- Ba4Cd (I4/mmm): r²SCAN mean atomic volume 55 Å³ per atom
- Mg2Ni2Ga3Al (Cm): r²SCAN ρ_calc 5.46 g/cc, formation energy ΔEcp relative to the most competing phases 32 meV atom⁻¹, energy of cohesion 3.45 eV/atom, density of states at the Fermi energy 0.32 per eV per atom
- 1T-niobium ditelluride: r2SCAN+rVV10 mean atomic volume 27 Å³ per atom; vs experiment: NbTe2 (C2/m): volume 26.20 Å³/atom (diffraction)
- AlAs2Li2Na (I-42d): r2SCAN+rVV10 ρ_calc 3.02 g/cc, formation energy ΔEcp relative to the most competing phases 40 meV atom⁻¹, energy of cohesion 3.09 eV/atom
- Ba5Ga5Pb (P-6m2): anisotropic Eliashberg theory in PBEsol anisotropic Eliashberg Tc 0.8 K
- Cu2Se4SiSr (I222): PBE total magnetic moment per atom 0.0 μB per atom
- thallium bismuth sulfide (R3m): r2SCAN+rVV10 effective hole mass mh* along the direction of largest mass 0.34 m_e, separation ΔE between the top valence band and the next lower band at the hole band edge 1.65 eV, minimum energy separation to the next conduction band for states near the CBM 1.54 eV, closest approach in energy of the top valence band to the next lower band around the VBM 1.53 eV, largest effective mass of either carrier type along any direction 0.34 m_e
- CaN2Sn (Pna21): a learned potential, at 300 K with vibrations, on a structure that the potential relaxed and DFT didn't MLIP atomic volume at 300 K with phonon contributions 16.41 Å³ per atom